MnGa4 (space group Im-3m), +1% biaxial strain in the (111) plane | HSE06 hybrid DFT | calculated energy gap: 0.00 eV [experiment: unstrained MnGa4 (Im-3m): band gap = 0 eV (a metal, no gap)]
quaternary Heusler MnCoNiSn, biaxially strained by +1% in the (001) plane | HISS | calculated energy gap: 0.00 eV
Ga4PN3 (space group R3m, rhombohedral) | r2SCAN meta-GGA | calculated energy gap: 0.00 eV
CuAl3As2Te2 (space group P-4m2, tetragonal) | GGA-PBEsol | calculated energy gap: 0.75 eV
PbBrI (space group P21/m) | DFT-LDA | calculated energy gap: 2.21 eV
ordered Mg0.5Cd0.5O (space group R-3m, rhombohedral) | DFT-LDA | calculated energy gap: 1.35 eV
ZrPdAuSn (space group F-43m, cubic) | HSE12s | calculated energy gap: 0.00 eV
VFeP (space group P63/mmc) | PBEsol+SOC | calculated energy gap: 0.00 eV
ordered Cd0.5Mg0.5S (space group Pmn2_1, orthorhombic), +1.2% strain applied along the [001] axis | r2SCAN+D3(BJ)-ATM | calculated energy gap: 2.48 eV
NaLuO2 (space group P63/mmc), +1% uniaxial strain along [1-100] | HSE06 hybrid DFT | calculated energy gap: 5.22 eV
Ga2AlP2As (space group P-3m1, trigonal) | SG4 | calculated energy gap: 0.00 eV
BaPdNiGa (space group R3m, rhombohedral) | r2SCAN+rVV10 | calculated energy gap: 0.00 eV
KCsLiVTe4 (space group I-4, tetragonal) | r2SCANh | calculated energy gap: 1.52 eV
K3TeO4Cl (space group P-43m, cubic) | DD-r2SCANH | calculated energy gap: 7.41 eV
CuAuC8N6 (space group Cm, monoclinic) | HSE06+D3 | calculated energy gap: 4.33 eV
Cs2RbInF6 (space group Fm-3m, cubic) | GW (G0W0@r2SCAN) | calculated energy gap: 9.16 eV
MgHg2O3 (space group Immm, orthorhombic) | HSE06 hybrid DFT | calculated energy gap: 0.00 eV
La2HfZrO7 (space group Cm) | r2SCANh | calculated energy gap: 5.38 eV
TiNbZn2 (space group P4/mmm) | SCAN | calculated energy gap: 0.00 eV
Mg3LaAl8 (space group P3m1, trigonal) | HSE06 hybrid DFT | calculated energy gap: 0.00 eV
ZrNbVW (space group F-43m, cubic), in the unit cell of TiNbVW | mBEEF | calculated energy gap: 0.00 eV
MgPb2Se3 (space group P-3m1, trigonal), biaxially strained by +2.4% in the (0001) plane | GW (G0W0@PBE) | calculated energy gap: 0.71 eV
RbKAu2Se2 (space group Amm2) | r2SCAN+D3(BJ)-ATM | calculated energy gap: 2.16 eV
ordered Rb0.25K0.5Na0.25I (space group P2/m, monoclinic) | HSE06 hybrid DFT | calculated energy gap: 4.64 eV